DFT results

compound, space group, case, theory, remark, average volume per atom [Å^3/atom], lab value
Li₅PO, "P4/mmm, #123", -, PBEsol, -, 11.0, -
Al₄Ni₂PtIr, "I4mm, #107", -1.5% [110] uniaxial strain, MACE-MPA-0 (machine-learned potential), -, 13.3, -
β-HfBaP₂O₈, -, -, PBEsol, -, 14.8, -
Ti₂Sr₂P₂OF₂, "I4/mmm, #139", -, r2SCAN+rVV10, -, 16.8, -
CO2, P42/mnm, -, PET-OMat-S+D3(BJ) (machine-learned potential), -, 15.3, "CO2 (Pa-3): volume 14.82 Å³/atom (150 K, diffraction)"
Ir₂Cr, "C2/m, #12", -, BEEF-vdW, -, 13.6, -
Ag₂Mg₃P₂S, "P4/mmm, #123", -, SevenNet-l3i5 (machine-learned potential), -, 17.9, -
K2NiF4-type distrontium stannate, "I4/mmm, #139", -1% [110] uniaxial strain, PBEsol, -, 14.7, -
V₂Nb₂B₃, "C2/m, #12", -, HSE06, -, 12.1, -
HgLi₂SiS₂Se₂, "Fmm2, #42", -, LDA, -, 21.2, -
Sn₂MgPb₂Se₅, "R3̄m, #166", -, PET-OMat-S (machine-learned potential), -, 27.4, -
Y₅SiSe₄, "I4/m, #87", -, r²SCAN, -, 24.3, -
elemental selenium, "Pm3̄m, #221", -, PET-MAD-S 1.6 (machine-learned potential), -, 22.3, "Se (P21/c): volume 28.47 Å³/atom (173 K, diffraction)"
IrRb₂CsO₄, "I4̄m2, #119", -, HSE06, -, 21.5, -
Fe₃Ta₂Zr, "P4/mmm, #123", NM calculation, PBEsol, -, 14.4, -
ordered Sr₀.₅Ca₀.₅NbO₃, "Pmn2₁, #31", +2.25% [010] uniaxial strain, PET-OMat-S (machine-learned potential), -, 13.2, -
gallium orthovanadate, "Cmcm, #63", -, r²SCAN, -, 11.5, -
face-centered cubic metallic rhodium, -, -, OFR2, -, 13.6, volume 13.75 Å³/atom (diffraction)
C₂₄H₁₈N₆, "P1̄, #2", "biaxial ε_∥ = -1.2%, (010) plane", PET-OMat-S+D3(BJ) (machine-learned potential), doubtful: it relaxed to a cell whose proportions differ from the given one's by over 8%, 9.8, "unstrained C24H18N6 (P-1): volume 10.20 Å³/atom (298 K, diffraction)"
LuFeNS, P4/mmm, -, OFR2, not the ground state, 14.2, -
Al₅Fe₆Ge, "Cmmm, #65", -, PET-OMat-S (machine-learned potential), -, 11.9, -
FeMnNb, "Imma, #74", +1% [100] uniaxial strain, PBEsol, -, 12.5, -
Cs2MgPbP2, P-4m2, -, PBEsol, -, 31.5, -
Ir₃B₂, "Imma, #74", -, MACE-MPA-0 (machine-learned potential), -, 11.8, -